compound & symmetry & system & functional & remark & result & experiment \\
\hline
Al2SeSTe & Cc & - & HSE06 & - & V/N 27 Å^3/atom & - \\
Si5 Sn3 & #121 & - & HSE06 & - & conduction-band effective mass 0.26 m0 & - \\
Co1 Nb2 Ru1 & #123 & - & PBEsol+DMFT & - & largest long-lived d-shell local moment in the paramagnetic state 0.438 μ_B; largest instantaneous d-shell magnetic moment 1.737 μ_B; quasiparticle mass enhancement factor m*/m_b 1.371 & - \\
delafossite CuInO₂ & #166 & +1.2% shear strain between [11-20] and [1-100] & HISS & - & calculated bandgap energy 2.7 eV & - \\
Ba1 Ga2 Mg1 Zn1 & #22 & - & HSE06 & - & density of states N(E) averaged over approximately E_F ± 0.4 eV 0.423 states/eV per atom & - \\
Mg1 Mo1 O4 & #141 & - & r²SCAN & - & ρ 4.076 g/cm³; ⟨d_NN⟩ 1.811 angstrom; a-axis length 6.725 angstrom; unit cell dimension c 6.639 angstrom; mean Mg-site bond distance (CN = 8) 2.353 angstrom & - \\
AgSbSn & Amm2 & - & PET-OMat-S (machine-learned potential) & doubtful: it relaxed to a cell whose proportions differ from the given one's by over 8%; without LO-TO splitting & top zone-centre optical mode 97 cm⁻¹ & - \\
Ni2 Sc2 Si1 & #71 & - & SevenNet-l3i5 (machine-learned potential) & without LO-TO splitting & top zone-centre optical mode 387 cm⁻¹ & - \\
Ca1 O8 Sn2 Sr3 & #6 & - & GGA-PBEsol & - & static k value 13 & - \\
Au1 Hf2 Mo1 & #123 & - & PET-MAD-S 1.6 (machine-learned potential) & - & bulk modulus B_0 139 GPa & - \\
Cs2KRbPt2C4 & Cm & - & LAK & doubtful & hole conductivity effective mass (directional harmonic mean) 0.401 m0 & - \\
Hf2 In1 V1 & #123 & - & r²SCAN & - & density of states N(E) averaged over approximately E_F ± 0.2 eV 0.970 states/eV per atom; mean Fermi velocity ⟨v_F⟩ 3.034 10⁵ m/s; free-carrier plasma energy averaged over all directions 3.778 eV; basal-plane Drude plasma energy ħω_p 4.254 eV; Drude ħω_p (c-axis component) 2.574 eV; ρ_0λ averaged over transport directions 12.29 10⁻¹⁶ Ω m² & - \\
Li2AgAsS4 & I-42m & +1.5% biaxial strain in the (100) plane & PET-OMat-S (machine-learned potential) & - & strain energy E_s 1.139 meV/atom; mean in-plane stress σ_∥ (positive = tensile) 0.574 GPa & - \\
Ag2 F6 Pt1 & #148 & - & r²SCAN & doubtful & hole conductivity effective mass (directional harmonic mean) 5.191 m0 & - \\
NbTi2C2N & P3m1 & on the lattice of HfTi2C2N & r²SCAN & - & phonon contribution to the basal-plane electrical resistivity at 300 K 35.61 micro-ohm cm; phonon-limited resistivity along the c axis at 300 K 60.06 micro-ohm cm; electron-phonon coupling constant λ 0.799; electron MFP at 300 K 3.155 nm & - \\
CaMgSi2N4 & I-4 & - & GGA-PBEsol & - & bulk modulus B_0 146 GPa & - \\
O8 Sn1 Ti3 & #215 & - & PET-OMat-S (machine-learned potential) & without LO-TO splitting & top zone-centre optical mode 741 cm⁻¹ & - \\
BiSe2S3F & P1 & - & r2SCAN+D3(BJ) & doubtful: the gap is so narrow that the bands may be inverted & conduction-band effective mass 0.61 m0 & - \\
Cu4 In1 Li1 & #216 & - & HSE06 & - & V/N 14 Å^3/atom & - \\
Ag1 Ta1 Zr1 & #129 & - & GGA-PBEsol & - & density of states N(E) averaged over approximately E_F ± 0.2 eV 0.877 states/eV per atom; VRH shear modulus G 52.70 GPa; VRH Young's modulus 140.9 GPa; elastic tensor component C11 195.1 GPa; elastic tensor component C12 115.1 GPa; elastic tensor component C13 122.5 GPa & - \\
S1 Ti1 & #189 & - & HISS & without LO-TO splitting & top zone-centre optical mode 466 cm⁻¹ & - \\
Ag1 Hf2 Nb1 & #123 & - & HISS & doubtful: it relaxed to a cell whose proportions differ from the given one's by over 8% & calculated bandgap energy 0.0 eV & - \\
γ-Si₃N₄ & - & +3% biaxial strain in the (111) plane & MACE-MPA-0 (machine-learned potential) & - & V/N 9 Å^3/atom & unstrained Si3N4 (P63/m): volume = 10.39 Å³/atom (150 K, diffraction) \\
Ga1 In1 S1 Se2 & #9 & - & GGA-PBEsol & - & V/N 30 Å^3/atom & - \\
Cs1 In1 S2 & #166 & - & r²SCAN & - & formation energy from the elements -1.1 eV/atom & - \\
Ba2GaAl & R3m & - & optB88-vdW & - & lowest q = 0 optical phonon frequency ν_opt (minus sign if imaginary) 49.83 cm⁻¹ & - \\
Ir2 Rh1 & #71 & - & GGA-PBEsol & - & V/N 14 Å^3/atom & - \\
As1 Au1 O4 & #82 & - & MACE-MPA-0 (machine-learned potential) & without LO-TO splitting & top zone-centre optical mode 744 cm⁻¹ & - \\
Ga1 In1 S3 & #11 & - & HSE06+D3(BJ) & - & calculated direct band gap 2.884 eV & Ga1 In1 S3 (P61): band gap = 2.73 eV (imaging spectroscopic ellipsometry) \\
Ba1 Mn1 P1 & #129 & - & GGA-PBEsol & - & lowest q = 0 optical phonon frequency ν_opt (minus sign if imaginary) 64.17 cm⁻¹ & - \\
Sc2TiO & Cmmm & on the lattice of Sc2ZrO & r²SCAN & - & ⟨d_NN⟩ 2.221 angstrom; mean Ti-site bond distance (CN = 2) 2.423 angstrom & - \\
AlSe & R-3m & on the lattice of AlTe & r2SCAN+D3(BJ) & - & ⟨d_NN⟩ 2.552 angstrom; mean Se-site bond distance (CN = 3) 2.554 angstrom & - \\